Simulation summary

PBE+D3(BJ) gives WVS4 [P-3m1] a V/N of 17 Å3/atom.
WC predicts that Sr2TiSnO6 [P4/mmm] (at a pressure of 8 GPa) has a V/N of 12 Å3/atom.
PBEsol+D3(BJ) predicts that CuPt-ordered InAlP2 [R3m] (-4.5% biaxial strain in the (0001) plane) has a V/N of 21 Å3/atom.
MACE-MPA-0 (machine-learned potential) gives Ni6MoSi6 [P6/mmm] (biaxial ε∥ = +2.4%, (0001) plane) a V/N of 12 Å3/atom.
GGA-PBEsol gives Zr3CN2 [C2/m] a V/N of 12 Å3/atom.
In the lab, CuAl (C2/m) shows a volume of 14.03 Å³/atom (diffraction). SevenNet-0 (machine-learned potential) gives CuAl [P4/mmm] (remark: doubtful: it relaxed to a cell whose proportions differ from the given one's by over 8%) a V/N of 13 Å3/atom.
PET-OMat-S (machine-learned potential) gives Au3PdSn4 [P2/m] (-2% axial strain in the [100] direction) a V/N of 23 Å3/atom.
GGA-PBE predicts that NaAgClBr [R3m] has a V/N of 24 Å3/atom.
GGA-PBE gives Hf5NbC3N3 [P3m1] a V/N of 12 Å3/atom.
rigid-ion Morse (force field) gives MgZnGe2O6 [R3] (biaxial ε∥ = +2%, (0001) plane) a V/N of 10 Å3/atom.
r²SCAN gives NbTi4N5 [R-3m] a V/N of 10 Å3/atom.
SevenNet-l3i5 (machine-learned potential) gives BaAl2ZrO6 [R32] a V/N of 11 Å3/atom.
CHGNet 0.3.0 (machine-learned potential) gives FeMn [P4/mmm] a V/N of 11 Å3/atom.
r²SCAN gives Zr2N [P42/mnm] a V/N of 16 Å3/atom.
GFN1-xTB (tight binding) gives In6N5P [P3m1] a V/N of 19 Å3/atom.
GGA-PBEsol gives Pb2SnNb3O9 [P-3m1] (biaxial ε∥ = +0.8%, (0001) plane) a V/N of 13 Å3/atom.
As measured, Al (Fm-3m) at ambient pressure has a volume of 16.60 Å³/atom (diffraction). GGA-PBEsol predicts that Al (at a pressure of 8 GPa) has a V/N of 15 Å3/atom.
rigid-ion Morse (force field) predicts that SnSi2O6 [C2] (+1.5% uniaxial strain along [100]) has a V/N of 15 Å3/atom.
LDA gives SnGeSb2Te5 [Cm] (-1% axial strain in the [001] direction) a V/N of 31 Å3/atom.
CHGNet 0.3.0 (machine-learned potential) gives Sn2STe [P4/mmm] a V/N of 29 Å3/atom.
PET-OMat-S (machine-learned potential) gives ThCr2Si2 [I4/mmm] (biaxial ε∥ = +1%, (001) plane) a V/N of 17 Å3/atom.
PBE+D3(BJ) gives Mo4S3Se3Te2 [Pm] a V/N of 20 Å3/atom.
LDA gives TiPtSi [F-43m] a V/N of 16 Å3/atom.
GGA-PBEsol gives Ti3AlN4 [R-3m] a V/N of 9 Å3/atom.
GFN1-xTB (tight binding) predicts that SnGe [F-43m] (-1.5% biaxial strain in the (001) plane) has a V/N of 28 Å3/atom.
GGA-PBEsol gives MnZnSe2 [P3m1] a V/N of 23 Å3/atom.
PET-MAD-S 1.6 (machine-learned potential) gives CsKAgSbCl6 [P4/nmm] a V/N of 30 Å3/atom.
PET-OMat-S (machine-learned potential) predicts that CoNi3Ge4 [Pm] has a V/N of 14 Å3/atom.
PET-OMAD-S (machine-learned potential) predicts that SnSi7C8 [P3m1] has a V/N of 11 Å3/atom.
GGA-PBEsol gives FeGa2Te4 [P-42m] (biaxial ε∥ = +3%, (001) plane) (remark: not the ground state) a V/N of 30 Å3/atom.
Experimentally, unstrained MoO2 (P42/mnm) has a volume of 11.02 Å³/atom (diffraction). GGA-PBE predicts that rutile MoO2 [P42/mnm] (+3.6% uniaxial strain along [001]) has a V/N of 12 Å3/atom.
In the lab, unstrained Ti3Al (P63/mmc) shows a volume of 16.72 Å³/atom (300 K, diffraction). GGA-PBE gives alpha2-Ti3Al (biaxial ε∥ = -1.5%, (0001) plane) a V/N of 16 Å3/atom.